In2SeS (space group P-6m2) by SevenNet-l3i5+D3(BJ) (machine-learned potential) -> volume 28.3 Å³/atom
NbHfSe4 (space group No. 115) by DFT-PBE -> volume 22.9 Å³/atom
Li6AsO5Cl (space group No. 216), ε_biax = +0.75% in the (001) plane by rSCAN -> volume 11.6 Å³/atom
Cs (space group P63/mmc) by DFT-r2SCAN -> volume 123.8 Å³/atom; vs measured: Cs (Im-3m): volume 110.45 Å³/atom (5 K, diffraction)
ScInN2 (space group P4/mmm) by DFT-r2SCAN -> volume 12.1 Å³/atom
MoReSe4 (space group No. 51), under 2 GPa pressure by rVV10 -> volume 20.3 Å³/atom
SrAuBi (space group P63/mmc) by DFT-PBE -> volume 30.8 Å³/atom; vs measured: volume 28.80 Å³/atom (diffraction)
WGeSi (space group No. 107), ε_biax = +1% in the (001) plane by revPBE -> volume 14.9 Å³/atom